Computed values

Compound	Symmetry	Case	Method	Remark	Result	experimental value
Ti2MoZn	Fm-3m	-	DFT (PBEsol)	-	density of states within about 0.2 eV of the Fermi level 0.996 states/eV per atom; mean Fermi velocity 3.015 10⁵ m/s; shear modulus (Hill average) 44.33 GPa; Young's modulus (Hill average) 121.7 GPa; Drude plasma energy (mean over directions) 4.417 eV; resistivity times mean free path, ρλ (mean over directions) 8.047 10⁻¹⁶ Ω m²	-
GaTi3Zn2	P4/mmm	+0.75% biaxial strain in the (001) plane	PET-OMat-S (machine-learned potential)	without LO-TO splitting	top optical phonon 248 cm⁻¹	-
Br6GeSbTl	P312	-	WC	-	calculated smallest direct gap 1.746 eV	-
B2NP	I-42d	-3.6% biaxial strain in the (001) plane, other dimensions held	DFT (r2SCAN)	-	mean distance to the nearest neighbour 1.673 Å; shortest distance from N to its first shell of neighbours 1.604 Å; longest distance from N to its first shell of neighbours 1.604 Å	-
MgZr3	I4/mmm	+0.75% biaxial strain in the (001) plane	hybrid DFT (HSE06)	-	volume 22.7 Å³ per atom	-
TiPtPd2	P4/mmm	-	r2SCAN+rVV10	-	volume 14.8 Å³ per atom	-
Na2ThPbSeS3	Pm	-	DFT (r2SCAN)	-	mean distance from the Na site to its 6 nearest neighbours 3.009 Å	-
CdIn2S2Se2	C2	-	DFT (r2SCAN)	-	mean distance from S to its 3 nearest neighbours 2.512 Å	-
gamma′-Ni3Al	Pm-3m	+3.6% biaxial strain in the (110) plane, other dimensions held	EAM (force field)	-	lowest optical phonon at the zone centre (negative if imaginary) 188.1 cm⁻¹	-
AuCl2IK2Rb2	P2/m	-	MACE-MPA-0 (machine-learned potential)	-	energy of formation -1.48 eV per atom	-
B2IrMn2	Cmmm	-	DFT (PBEsol)	-	bulk modulus 279 GPa	-
AlAs5In4	I-4m2	-	PET-OMat-S (machine-learned potential)	-	lowest optical phonon at the zone centre (negative if imaginary) 44.22 cm⁻¹; mean lattice thermal conductivity at 300 K 13.23 W/(m K); lattice thermal conductivity across the c axis at 300 K 14.96 W/(m K); mean lattice thermal conductivity at 300 K with a single isotope of each element 13.25 W/(m K)	-
lanthanum scandium oxide	P-6m2	-	DFT-LDA	doubtful: it includes the strain energy of another functional's geometry	energy of formation -3.49 eV per atom	-
TiMoS2Te2	P3m1	-	vdW-DF-cx	-	lowest optical phonon at the zone centre (negative if imaginary) 20.50 cm⁻¹	-
Ba4Cl5Sb	Immm	-	DFT (PBEsol)	doubtful	static permittivity 9.8	-
NaLiTeO4	I-4	+1.6% uniaxial strain along [110]	hybrid DFT (HSE06)	-	calculated band gap 4.82 eV	-
C2O2Rb	C2/m	-	DFT (PBEsol)	without LO-TO splitting	top optical phonon 1782 cm⁻¹	-
AuZn	P4/nmm	-	hybrid DFT (HSE06)	-	volume 16.3 Å³ per atom	AuZn (Pm-3m): volume 15.48 Å³/atom (diffraction)
chalcopyrite silver aluminum disulfide	-	-1% uniaxial strain along [001]	PET-OMAD-S (machine-learned potential)	-	energy relative to the unstrained cell 0.221 meV/atom; uniaxial stress, positive in tension -0.347 GPa	-
Ca4I5Cl3	Cm	-	PET-MAD-S 1.6+D3(BJ) (machine-learned potential)	-	energy of formation -2.36 eV per atom	-
NaRhS2	R-3m	-	DFT (PBEsol)	-	volume 17.3 Å³ per atom	-
barium nickel trioxide	P6_3mc	+3% uniaxial strain along [11-20]	DFT (PBEsol)	-	lowest optical phonon at the zone centre (negative if imaginary) 46.12 cm⁻¹	-
cadmium gallium oxide	P-42m	-1.2% biaxial strain in the (001) plane	DFT (r2SCAN)	doubtful: two programs disagree under PBEsol	birefringence (extraordinary less ordinary index) 0.001	-
GeSbScTe4	R3m	-	hybrid DFT (HSE06)	doubtful: it includes the strain energy of another functional's geometry	energy of formation -0.56 eV per atom	-
CdMg3Te4	P-43m	-	DFT (r2SCAN)	without LO-TO splitting	top optical phonon 270 cm⁻¹	-
Cl6In2Pb	R3	-	DFT (PBEsol)	doubtful: two programs disagree under PBEsol	mean electron mass 1.38 electron masses	-
Cl6MgRbSb	P312	-	hybrid DFT (HSE06)	-	volume 32.3 Å³ per atom	-
NiPt3	Pmmm	on the lattice of NiCu3	DFT (PBEsol)	without LO-TO splitting	top optical phonon 366 cm⁻¹	-
Al2MgSSeTe2	P1	-	DFT-LDA	doubtful	hole mass (harmonic mean over directions) 0.555 m_e	-
KLi2P	Fm-3m	-	optPBE-vdW	-	lowest optical phonon at the zone centre (negative if imaginary) 158.3 cm⁻¹	-
Al7PAs4Sb2	R3m	-	PET-MAD-S 1.6 (machine-learned potential)	-	lowest optical phonon at the zone centre (negative if imaginary) 35.43 cm⁻¹; mean lattice thermal conductivity at 300 K 30.07 W/(m K); lattice thermal conductivity across the c axis at 300 K 36.20 W/(m K); lattice thermal conductivity along the c axis at 300 K 17.83 W/(m K); mean lattice thermal conductivity at 300 K with a single isotope of each element 30.34 W/(m K)	-
BaCaZnTe3	Cmcm	-	hybrid DFT (HSE06)	-	energy of formation -1.47 eV per atom	-